Compound, Space group, Functional, Result, measured
TiTa2C2, R-3m, r²SCAN+rVV10, density 11.72 g/cm3; cohesive energy of the solid 8.28 eV atom⁻¹; Fermi-level density of states 0.188 per eV per atom, -
EuSb2O4Br, "P4/mmm, tetragonal", "the Hubbard-I limit (on PBEsol, with multiplets scaled to measurement)", Δ_CT (occupied bands → 4f states) 2.71 eV; valency of the lanthanide ion within Hubbard-I 3, -
spinel tricobalt tetroxide, -, DFT (r2SCAN), formation energy per atom -1.4 eV atom⁻¹, formation enthalpy -891 kJ/mol (298 K)
VCrO2, "R-3m, rhombohedral", DFT (r2SCAN), maximum atomic magnetic moment μ_max 2.87 μB; saturation magnetisation μ_0M_s 0.00 T; magnitude of the spin polarization at the Fermi level 0.0 %; FM stabilisation energy against the most favourable competing order -227 meV per magnetic atom, -